Simulation summary

Crystal & Symmetry & Method & Average volume per atom [Å³ per atom] & observed \\
\hline
Ga4 S7 Sn1 & #7 & r2SCAN+D3 & 22.9 & volume 22.91 Å³/atom (293 K, diffraction) \\
rock-salt BaTe & Fm-3m & BEEF-vdW & 45.1 & volume 42.62 Å³/atom (diffraction) \\
zinc-blende BeS & F-43m & r2SCAN & 14.5 & - \\
N1 Nb1 & #225 & MACE-MPA-0 (a learned potential that was trained on PBE), at its own relaxed structure and not DFT's & 11.0 & volume 10.52 Å³/atom (diffraction) \\
Li1 N1 O3 & #167 & MS2 & 9.5 & - \\
cubic perovskite CaZrO$_3$ & - & HSE06+D3 & 13.5 & volume 12.99 Å³/atom (diffraction) \\
F4 Sn1 & #139 & PBEsol & 13.8 & volume 13.01 Å³/atom (diffraction) \\
wurtzite GaN & P63mc & HSEsol & 11.1 & volume 11.52 Å³/atom (diffraction) \\